Na2BaTi2N4 (I41/acd) / HSE / calculated min. direct gap: 2.83 eV
actinium chloride (AcCl3) (#176), compare: elements / RPBE / GGA-RPBE atomic volume: 31.40 Å³ per atom / RPBE formation energy: -2.440 eV atom⁻¹ [observed: volume = 28.74 Å³/atom (diffraction)]